compound  symmetry  method  result  observed
MgTa₂O₆  P321, No. 150  HSE06  calculated min. direct gap 5.15 eV; calculated band gap including spin-orbit coupling 5.12 eV  MgTa2O6 (P42/mnm): band gap = 4.28 eV (absorption edge in optical transmission), optical gap = 4.28 eV (at an unstated temperature, from the absorption edge in transmission, on a single crystal)
skutterudite Sn₃Ir₂Se₃  -  HSE06  calculated min. direct gap 1.13 eV  -